DFT (r2SCAN) run on tetragonal YNbO₄ in I4₁/amd finished: bulk modulus = 137 GPa
DFT (PBEsol) run on tetragonal Mg₂ZrCu₄Ge in P4/mmm finished: density of states within about 0.2 eV of the Fermi level = 0.388 states/eV per atom, shear modulus (Hill average) = 49.52 GPa, Young's modulus (Hill average) = 127.3 GPa, elastic constant C11 = 165.7 GPa, elastic constant C12 = 47.43 GPa, elastic constant C13 = 79.73 GPa
B1WC run on monoclinic C₈H₆Se₂ in P2₁/c, under 4 GPa finished: calculated smallest direct gap = 3.297 eV
DFT-LDA run on orthorhombic ScHfAu₄Si₂ in Amm2, (001)-plane biaxial strain: -2.4% finished: density of states within about 0.2 eV of the Fermi level = 0.291 states/eV per atom
PET-OMat-S (machine-learned potential) run on tetragonal MgAg₂ZrSe₄ in I4̄ finished: lowest optical phonon at the zone centre (negative if imaginary) = 26.39 cm⁻¹
rev-vdW-DF2 run on trigonal CoNiCl₆ in P3̄1m finished: spin polarisation near the Fermi level = 53.38 %, largest spin moment on one atom = 0.735 μB
DFT (r2SCAN) run on tetragonal Cs₂KVF₇ in P4/mbm finished: largest spin moment on one atom = 0.960 μB
DFT (r2SCAN) run on monoclinic W₃CrO₁₂ in Cm finished: shortest distance from W to its first shell of neighbours = 1.755 Å, longest distance from W to its first shell of neighbours = 2.182 Å
DFT (r2SCAN) run on trigonal CdZnSe₂ in P3m1 finished: calculated smallest direct gap = 1.212 eV; vs experimental value: CdZnSe2 (alloy, F-43m): band gap 2.1 eV (experimental value quoted from Adachi's 2009 compilation)
SevenNet-0 (machine-learned potential) run on Bi2Se2Te in I4/mmm (remark: doubtful: it relaxed to a cell whose proportions differ from the given one's by over 8%) finished: formation energy = -0.1 eV/atom; vs experimental value: Bi2Se2Te (R-3m): formation enthalpy -128 kJ/mol
DFT (r2SCAN) run on γ-Nb4N3 in I4/mmm finished: lattice constant a = 4.395 Å, lattice constant c = 8.615 Å, density = 8.256 g/cm³, mean distance to the nearest neighbour = 2.173 Å, shortest distance from Nb to its first shell of neighbours = 2.154 Å, longest distance from Nb to its first shell of neighbours = 2.236 Å; vs experimental value: a = 4.382, c = 8.632 Å (tetragonal ordered); NbN0.75 (alloy, γ, I4/mmm): density 8.32 g/cm³ (pycnometric)
DFT (r2SCAN) run on Ta2In3 in P4/m finished: bulk modulus = 126 GPa
hybrid DFT (HSE06) run on monoclinic ZnCdS₄ in P2₁/c finished: calculated band gap = 2.4 eV
SevenNet-l3i5 (machine-learned potential) run on HfZr3N4 in C2/m, +0.75% uniaxial strain along [100] finished: energy relative to the unstrained cell = 0.539 meV/atom, uniaxial stress, positive in tension = 1.899 GPa
DFT (PBE) run on cubic Hf₉Fe₆CoIn₁₄ in Fm3̄m finished: volume = 20 Å³/atom
DFT (PBEsol) run on orthorhombic Ti₃Ga in Cmcm finished: formation energy = -0.4 eV/atom
DFT (PBEsol) run on VIrCoNi in Pmmm (remark: without LO-TO splitting) finished: highest zone-center phonon frequency = 256 cm-1
MACE-MPA-0 (machine-learned potential) run on orthorhombic SmYCo in Immm, (100)-plane biaxial strain: -1% finished: volume = 25 Å³/atom
HSEsol run on LiFeBr2I2 in C2 finished: calculated band gap = 2.6 eV
PET-MAD-S 1.6 (machine-learned potential) run on HfTa2AlC4 in P1, P1 order with 50% unlike pairs finished: formation energy = -0.6 eV/atom
hybrid DFT (HSE06) run on trigonal CsHgSbCl₆ in P312 finished: formation energy = -1.1 eV/atom
DFT (r2SCAN) run on orthorhombic MnFeCo₂Ni₄ in Pmm2, (001)-plane biaxial strain: -3% finished: volume = 11 Å³/atom
hybrid DFT (HSE06) run on rhombohedral Cd₆S₅Te in R3, +1% axial strain in the [11̄00] direction finished: lattice constant a = 7.401 Å, lattice constant c = 20.70 Å, density = 4.919 g/cm³, mean distance to the nearest neighbour = 2.575 Å, shortest distance from Cd to its first shell of neighbours = 2.537 Å, longest distance from Cd to its first shell of neighbours = 2.793 Å
DFT (r2SCAN) run on monoclinic Sn₃Si₃P₈ in Pm finished: density = 3.461 g/cm³, mean distance to the nearest neighbour = 2.311 Å, lattice constant a = 9.934 Å, lattice constant b = 3.750 Å, lattice constant c = 10.13 Å, β of the conventional cell = 119.0 °